First-principles data

triclinic Au$_{2}$P$_{2}$Se$_{3}$S [P1, No. 1]
functional: rVV10
remark: without LO-TO splitting
highest-frequency Γ mode without LO–TO splitting: 447 cm⁻¹

tetragonal Au$_{3}$Hf$_{2}$Mg [P4/mmm, No. 123]
functional: DFT (PBEsol)
remark: without LO-TO splitting
highest-frequency Γ mode without LO–TO splitting: 235 cm⁻¹

orthorhombic Hg$_{2}$MgTe$_{3}$ [Cmc2$_{1}$, No. 36]
functional: DFT (r2SCAN)
remark: without LO-TO splitting
highest-frequency Γ mode without LO–TO splitting: 248 cm⁻¹

rhombohedral AGSe (AgGaSe$_{2}$) [R-3m, No. 166]
functional: DFT (LDA)
remark: without LO-TO splitting
highest-frequency Γ mode without LO–TO splitting: 196 cm⁻¹
measured: AgGaSe2 (I-42d): highest zone-centre phonon 254.8 cm⁻¹ (Raman scattering)

tetragonal InMgBr$_{2}$Cl [P4/mmm, No. 123]
functional: DFT (PBEsol)
remark: without LO-TO splitting
highest-frequency Γ mode without LO–TO splitting: 340 cm⁻¹

monoclinic hafnium trisulfide (HfS$_{3}$) [P2$_{1}$/m, No. 11]
functional: optB88-vdW
remark: without LO-TO splitting
highest-frequency Γ mode without LO–TO splitting: 496 cm⁻¹
measured: highest zone-centre phonon 527 cm⁻¹ (298 K, Ag mode, Raman)

tetragonal Zn$_{2}$RuY$_{3}$ [P4/mmm, No. 123]
functional: DFT (PBEsol)
remark: without LO-TO splitting
highest-frequency Γ mode without LO–TO splitting: 197 cm⁻¹

C6N4 [P21/c], at 0.5 GPa
functional: rVV10
remark: without LO-TO splitting
highest-frequency Γ mode without LO–TO splitting: 2256 cm⁻¹

Sr2NbO4 [I4/mmm], +1% uniaxial strain along [110]
functional: HSEsol
remark: without LO-TO splitting
highest-frequency Γ mode without LO–TO splitting: 635 cm⁻¹

Heusler Co2MnGa [Fm-3m], +4.5% uniaxial strain along [111], other dimensions held
functional: PET-OMat-S (machine-learned potential)
remark: without LO-TO splitting
highest-frequency Γ mode without LO–TO splitting: 249 cm⁻¹
measured: Co2MnGa (Fm-3m): highest zone-centre phonon 260 cm⁻¹ (film, room-temperature infrared reflectance and transmittance)

tetragonal LiNa$_{2}$SbSe$_{4}$ [I-4, No. 82]
functional: DFT (LDA)
remark: doubtful: it relaxed to a cell whose proportions differ from the given one's by over 8%; without LO-TO splitting
highest-frequency Γ mode without LO–TO splitting: 385 cm⁻¹

orthorhombic TiAgNaRb$_{2}$Se$_{4}$ [C222, No. 21], at 4 GPa
functional: DFT (r2SCAN)
remark: without LO-TO splitting
highest-frequency Γ mode without LO–TO splitting: 354 cm⁻¹

orthorhombic Al$_{2}$In$_{3}$P$_{4}$As [Imm2, No. 44]
functional: DFT (PBEsol)
remark: without LO-TO splitting
highest-frequency Γ mode without LO–TO splitting: 416 cm⁻¹

In2Al2AsSb3 [P-4m2]
functional: DFT (r2SCAN)
remark: without LO-TO splitting
highest-frequency Γ mode without LO–TO splitting: 329 cm⁻¹

tetragonal W$_{3}$TaHf$_{4}$Si$_{4}$ [I-42m, No. 121], -2.25% biaxial strain in the (001) plane
functional: hybrid DFT (HSE06)
remark: without LO-TO splitting
highest-frequency Γ mode without LO–TO splitting: 394 cm⁻¹

cubic sodium thioantimonate (Na$_{3}$SbS$_{4}$) [P-43m, No. 215]
functional: DFT (r2SCAN)
remark: without LO-TO splitting
highest-frequency Γ mode without LO–TO splitting: 364 cm⁻¹